With PET-MAD-S 1.6 (machine-learned potential), we obtain for GeMoSi₃Ti [C2] ((001) biaxial strain, ε = -1.5%) a volume of 13.6 Å³ per atom. Calculations on MoO₄Ta [P4̄2₁m] with PET-OMat-S (machine-learned potential) (remark: doubtful: it relaxed to a cell whose proportions differ from the given one's by over 8%; without LO-TO splitting) yield a highest zone-center phonon of 803 cm⁻¹. With LDA, we obtain for PbS₂Sn [Pmm2] a volume of 24.0 Å³ per atom. Calculations on Ga₅InN₆ [R3] ((112̄0) biaxial strain, ε = +1.6%) with PBE yield a strain normal to the (11-20) plane of -0.977 %. Calculations on HfMoNbO₈V [Pmmm] with r2SCAN yield a magnetic moment of 0.33 μB per atom. With LAK, we obtain for N₂TaV [P3m1] ((0001) biaxial strain, ε = -3%) a calculated band gap of 0.00 eV. Calculations on NNb [Fm3̄m] with PW91 (remark: doubtful: it includes the strain energy of another functional's geometry) yield an energy relative to the wurtzite structure of -198.2 meV/atom. With HSE06, we obtain for α-BeCl2 [Ibam] a calculated smallest direct gap of 8.128 eV. With PBE, we obtain for GaN₃ScY [P3m1] (lattice parameters set to ScInGaN₃ values) a calculated band gap of 0.77 eV. When O3PbTi (P4mm) is measured, the volume is 12.67 Å³/atom (158 K, diffraction). With PBEsol, we obtain for O₃PbTi [P4mm] a volume of 12.5 Å³ per atom. Calculations on Al₃InLa₂ [Pmm2] (+2% biaxial strain parallel to (001), zero out-of-plane strain) with r2SCAN yield a density of states within about 0.2 eV of the Fermi level of 0.497 states/eV per atom. Calculations on AsGa₈P₇ [R3] (+2% biaxial strain parallel to (0001), zero out-of-plane strain) with GFN1-xTB (tight binding) yield an energy relative to the unstrained cell of 7.274 meV/atom and a mean in-plane stress, positive in tension of 2.630 GPa. Calculations on Ca₂FeO₆P [Cmc2₁] with PBE+U yield a calculated gap between filled and empty bands at the mesh's k-points, which can be wider than the band gap (0 if under 0.1 eV) of 1.99 eV. Calculations on BiFe₂O₆Sc [R3] (non-spin-polarized) with r2SCAN yield a density of states within about 0.2 eV of the Fermi level of 0.710 states/eV per atom. With LDA, we obtain for NaSrTa2O6 [Cmmm] (+1% biaxial strain in the (001) plane) a lattice constant a of 7.914 Å, a lattice constant b of 7.937 Å, a lattice constant c of 3.967 Å, a density of 7.577 g/cm³, a mean distance to the nearest neighbour of 2.121 Å and a shortest distance from O to its first shell of neighbours of 1.984 Å. Calculations on AlGaLi₂O₄ [C2/m] (+2% biaxial strain parallel to (001), zero out-of-plane strain) with PBE yield an energy relative to the unstrained cell of 5.901 meV/atom and a mean in-plane stress, positive in tension of 5.578 GPa.